{"compound": "ordered Sb2Se1.5S1.5", "space_group": "P2_1/m, no. 11", "method": "HSE06", "calculated direct gap Eg^dir [eV]": 1.64, "measured": "Sb2Se1.5S1.5 (alloy, Pnma): band gap 1.33 eV (nanostructure, optical absorption)"}
{"compound": "W2HgSe4", "space_group": "P-3m1, no. 164", "method": "HSE06", "calculated direct gap Eg^dir [eV]": 1.13}
{"compound": "Bi6Mg5CaBa3", "space_group": "Cm, no. 8", "method": "HSE06", "calculated direct gap Eg^dir [eV]": 1.09}
{"compound": "AgP2", "space_group": "P2_1/c, no. 14", "method": "HSE06", "calculated direct gap Eg^dir [eV]": 1.34}
{"compound": "MgI2", "space_group": "Ibam, no. 72", "method": "HSE06+D3", "calculated direct gap Eg^dir [eV]": 4.55, "calculated band gap in the presence of spin-orbit coupling [eV]": 4.27, "mass per unit volume [g/cm^3]": 4.10, "energy above the convex hull of competing phases [meV atom⁻¹]": 118, "measured": "MgI2 (P-3m1): density 4.4 g/cm³"}
{"compound": "SrO2", "space_group": "C2/c", "method": "HSE06", "calculated direct gap Eg^dir [eV]": 5.20}
{"compound": "TlI-type AgCl", "space_group": "Cmcm", "method": "HSE06", "calculated direct gap Eg^dir [eV]": 3.52, "measured": "AgCl (Fm-3m): smallest direct gap 5.1 eV (roughly, at an unstated temperature, from the absorption edge)"}
{"compound": "HfCuTlS3", "space_group": "P2_1/m, no. 11", "method": "HSE06", "calculated direct gap Eg^dir [eV]": 1.57}